Simulation summary

Within HSE06+D3, C4Br4S3 [P-1] (external pressure of 1 GPa) is found to have a lattice constant a of 7.736 Å, a lattice constant b of 8.103 Å, a lattice constant c of 8.851 Å, a density of 3.132 g/cm³, a mean distance to the nearest neighbour of 1.705 Å and a shortest distance from S to its first shell of neighbours of 1.706 Å. Within r2SCAN, HfNbCrN3 [C2] is found to have a lattice constant a of 5.385 Å, a lattice constant b of 9.333 Å, a lattice constant c of 3.084 Å, a density of 9.549 g/cm³ and a mean distance to the nearest neighbour of 2.146 Å. pre-perovskite PbTiO3 [I4/m] (external pressure of 20 GPa) was studied in r2SCAN, where its lattice constant a equals 11.37 Å, its lattice constant c equals 3.764 Å, its density equals 8.273 g/cm³, its mean distance to the nearest neighbour equals 1.890 Å, its shortest distance from O to its first shell of neighbours equals 1.759 Å and its longest distance from O to its first shell of neighbours equals 1.930 Å. When PbTiO3 (I4/m) at ambient pressure is measured, a = 12.385, c = 3.82 Å (293 K, synchrotron powder diffraction). When PbTiO3 (P4mm) at ambient pressure is measured, the density is 7.9 g/cm³ (single crystal). Ca4PtAg [C2/c] ((001) plane strained biaxially by +1.6%) was studied in r2SCAN, where its lattice constant a equals 9.579 Å, its lattice constant b equals 13.88 Å, its lattice constant c equals 6.713 Å, its density equals 4.181 g/cm³, its mean distance to the nearest neighbour equals 2.997 Å and its shortest distance from Pt to its first shell of neighbours equals 2.931 Å. Within HSE06, LiTaO3 [Pnma] (at 3 GPa) is found to have a lattice constant a of 5.049 Å, a lattice constant b of 8.330 Å, a lattice constant c of 4.676 Å, a density of 7.967 g/cm³, a mean distance to the nearest neighbour of 1.902 Å and a shortest distance from O to its first shell of neighbours of 1.901 Å. In experiments on LiTaO3 (R3c) at ambient pressure, the density is 7.454 g/cm³. Within r2SCAN, W3Pb [Pm-3n] ((111) plane strained biaxially by +1%) is found to have a lattice constant a of 5.190 Å, a density of 18.03 g/cm³, a mean distance to the nearest neighbour of 2.670 Å, a shortest distance from Pb to its first shell of neighbours of 2.893 Å, a longest distance from Pb to its first shell of neighbours of 2.909 Å and a strain normal to the (111) plane of -1.186 %. BaCaPb [Pnma] ((100) plane strained biaxially by -1%) was studied in r2SCAN, where its lattice constant a equals 9.008 Å, its lattice constant b equals 5.303 Å, its lattice constant c equals 9.645 Å, its density equals 5.545 g/cm³, its mean distance to the nearest neighbour equals 3.374 Å and its shortest distance from Ca to its first shell of neighbours equals 3.254 Å. Within r2SCAN+D3(BJ), thiourea (CH4N2S) phase VI (external pressure of 2 GPa) is found to have a lattice constant a of 6.760 Å, a lattice constant b of 24.35 Å, a lattice constant c of 5.433 Å, a density of 1.696 g/cm³, a mean distance to the nearest neighbour of 1.140 Å and a shortest distance from S to its first shell of neighbours of 1.704 Å. Within PBEsol, RaMnTeO6 [P312] (external pressure of 4 GPa) is found to have a lattice constant a of 5.086 Å, a lattice constant c of 5.809 Å, a density of 6.438 g/cm³, a mean distance to the nearest neighbour of 1.984 Å, a shortest distance from Ra to its first shell of neighbours of 2.681 Å and a longest distance from Ra to its first shell of neighbours of 2.681 Å. Within r2SCAN, MnNiZn6 [I4/mmm] (at 3 GPa) is found to have a lattice constant a of 5.332 Å, a lattice constant c of 7.254 Å, a density of 8.146 g/cm³, a mean distance to the nearest neighbour of 2.616 Å, a shortest distance from Zn to its first shell of neighbours of 2.616 Å and a longest distance from Zn to its first shell of neighbours of 2.666 Å. C20H14N2S6 [P21/c] was studied in r2SCAN+D3(BJ), where its lattice constant a equals 11.90 Å, its lattice constant b equals 4.674 Å, its lattice constant c equals 18.10 Å, its density equals 1.619 g/cm³, its mean distance to the nearest neighbour equals 1.238 Å and its β of the conventional cell equals 104.7 °. Measurements on it find a = 11.984, b = 4.793, c = 18.29 Å (single crystal, 271 K, single-crystal X-ray diffraction, on the paper's own axes). Within r2SCAN, Mn [P6_3/mmc] (external pressure of 10 GPa) is found to have a lattice constant a of 2.435 Å, a lattice constant c of 11.83 Å, a density of 9.010 g/cm³, a mean distance to the nearest neighbour of 2.418 Å, a shortest distance from Mn to its first shell of neighbours of 2.414 Å and a longest distance from Mn to its first shell of neighbours of 2.435 Å. In experiments on Mn (bcc) at ambient pressure, the density is 7.43 g/cm³ (293 K). Within r2SCAN, ReNiSn [P-43m] (external pressure of 20 GPa) is found to have a lattice constant a of 5.680 Å, a density of 13.18 g/cm³, a mean distance to the nearest neighbour of 2.456 Å, a shortest distance from Ni to its first shell of neighbours of 2.449 Å, a longest distance from Ni to its first shell of neighbours of 2.470 Å and a change in volume of -9.052 %. Within r2SCAN, LaY3Co2In2 [Cm] ((001) plane strained biaxially by +2%) is found to have a lattice constant a of 15.29 Å, a lattice constant b of 3.799 Å, a lattice constant c of 6.977 Å, a density of 6.180 g/cm³, a mean distance to the nearest neighbour of 2.644 Å and a shortest distance from La to its first shell of neighbours of 2.505 Å. Within r2SCAN, ScAg2O4 [I4_1/a] ((001) plane strained biaxially by -1%) is found to have a lattice constant a of 5.687 Å, a lattice constant c of 9.896 Å, a density of 6.739 g/cm³, a mean distance to the nearest neighbour of 2.074 Å, a shortest distance from O to its first shell of neighbours of 2.054 Å and a longest distance from O to its first shell of neighbours of 2.343 Å. SrNiPdSi [R3m] was studied in r2SCAN, where its lattice constant a equals 4.141 Å, its lattice constant c equals 16.03 Å, its density equals 5.877 g/cm³, its mean distance to the nearest neighbour equals 2.591 Å and its shortest distance from Pd to another atom equals 2.454 Å. BaAuO2 [Cmmm] was studied in r2SCAN, where its lattice constant a equals 8.054 Å, its lattice constant b equals 10.31 Å and its mean distance from the Ba site to its 6 nearest neighbours equals 2.698 Å. Within rVV10, C17H15NO4 [P1] ((001) plane strained biaxially by -1%) is found to have a lattice constant a of 6.066 Å, a lattice constant b of 7.499 Å, a lattice constant c of 7.975 Å, a density of 1.450 g/cm³, a mean distance to the nearest neighbour of 1.131 Å and a shortest distance from C to its first shell of neighbours of 1.087 Å. Experimentally, C17H15NO4 (P1) has a = 6.472, b = 7.728, c = 7.996 Å (single crystal, 293.15 K, single-crystal X-ray diffraction, on the paper's own axes). CuMnO2 [P-1] (-1% uniaxial strain along [100]) was studied in HSE06, where its lattice constant a equals 2.850 Å, its lattice constant b equals 3.179 Å, its lattice constant c equals 5.904 Å, its density equals 5.383 g/cm³, its mean distance to the nearest neighbour equals 1.861 Å and its shortest distance from Mn to its first shell of neighbours equals 1.911 Å. Experiment gives CuMnO2 (triclinic distorted delafossite, C-1 setting, P-1) a = 5.575, b = 2.88, c = 5.893 Å (2 K, neutron powder diffraction, on the paper's own axes). Experiment gives unstrained CuMnO2 (crednerite, C2/m) a density of 5.34 g/cm³. Within PBEsol, Cu2Sn2Te3 [P2_1/c] (external pressure of 1 GPa) is found to have a lattice constant a of 6.522 Å, a lattice constant b of 8.643 Å, a lattice constant c of 6.999 Å, a density of 7.491 g/cm³, a mean distance to the nearest neighbour of 2.691 Å and a shortest distance from Cu to its first shell of neighbours of 2.615 Å. Within r2SCAN, Ag3Cu2NiSn2 [R3m] is found to have a lattice constant a of 4.485 Å, a lattice constant c of 22.43 Å, a density of 9.522 g/cm³ and a mean distance to the nearest neighbour of 2.655 Å. Within r2SCAN, MgVF6 [R-3] is found to have a lattice constant a of 5.064 Å, a lattice constant c of 13.30 Å, a density of 3.190 g/cm³ and a mean distance to the nearest neighbour of 1.863 Å. Ge5H10N2Te2 [C2/c] (external pressure of 6 GPa) was studied in r2SCAN+rVV10, where its lattice constant a equals 10.99 Å, its lattice constant b equals 9.743 Å, its lattice constant c equals 8.864 Å, its density equals 4.600 g/cm³ and its mean distance to the nearest neighbour equals 1.660 Å. Co5CuAl4 [P4/mmm] was studied in r2SCAN, where its lattice constant a equals 2.850 Å, its lattice constant c equals 13.93 Å, its density equals 6.840 g/cm³, its mean distance to the nearest neighbour equals 2.445 Å, its shortest distance from Al to its first shell of neighbours equals 2.444 Å and its longest distance from Al to its first shell of neighbours equals 2.850 Å. Sc6SnGeS4 [C2/m] (+1% uniaxial strain along [010]) was studied in r2SCAN, where its lattice constant a equals 20.06 Å, its lattice constant b equals 3.767 Å, its lattice constant c equals 6.560 Å, its density equals 4.175 g/cm³, its mean distance to the nearest neighbour equals 2.646 Å and its shortest distance from Ge to its first shell of neighbours equals 2.711 Å. Within r2SCAN, In5AsSb4 [R3m] ((0001) plane strained biaxially by +1.5%) is found to have a lattice constant a of 4.646 Å, a lattice constant c of 55.54 Å, a density of 5.451 g/cm³, a mean distance to the nearest neighbour of 2.796 Å, a shortest distance from Sb to its first shell of neighbours of 2.835 Å and a longest distance from Sb to its first shell of neighbours of 2.849 Å. SrFeN2 [Cmce] ((100) plane strained biaxially by +0.75%) was studied in r2SCAN, where its lattice constant a equals 5.489 Å, its lattice constant b equals 11.05 Å, its lattice constant c equals 7.411 Å, its density equals 5.065 g/cm³, its mean distance to the nearest neighbour equals 1.958 Å and its shortest distance from Fe to its first shell of neighbours equals 1.739 Å. Within r2SCAN, Mg3SnF2 [Cmcm] (external pressure of 1 GPa) is found to have a lattice constant a of 7.958 Å, a lattice constant b of 10.44 Å, a lattice constant c of 4.751 Å, a density of 3.863 g/cm³, a mean distance to the nearest neighbour of 2.208 Å and a mean distance from the Mg site to its first shell of neighbours of 2.061 Å. Ta5VRhNi [P1] was studied in r2SCAN, where its lattice constant a equals 4.988 Å, its lattice constant b equals 5.064 Å, its lattice constant c equals 5.080 Å, its density equals 14.46 g/cm³ and its mean distance to the nearest neighbour equals 2.582 Å. LaYNi4Ga2 [P-6m2] was studied in r2SCAN, where its lattice constant a equals 4.138 Å, its lattice constant c equals 9.321 Å, its density equals 7.231 g/cm³, its mean distance to the nearest neighbour equals 2.520 Å, its shortest distance from La to its first shell of neighbours equals 2.870 Å and its longest distance from La to its first shell of neighbours equals 3.423 Å. Mg2Zn5Se2Te5 [R3m] was studied in r2SCAN, where its lattice constant a equals 4.295 Å, its lattice constant c equals 73.76 Å, its density equals 4.953 g/cm³ and its mean distance to the nearest neighbour equals 2.600 Å. PdS [P6_3/mmc] ((0001) plane strained biaxially by +2%) was studied in PBEsol, where its lattice constant a equals 3.658 Å, its lattice constant c equals 5.535 Å, its density equals 7.169 g/cm³, its mean distance to the nearest neighbour equals 2.525 Å, its shortest distance from Pd to its first shell of neighbours equals 2.525 Å and its longest distance from Pd to its first shell of neighbours equals 2.767 Å. In the lab, unstrained PdS (P42/m) shows a density of 6.6 g/cm³ (298 K).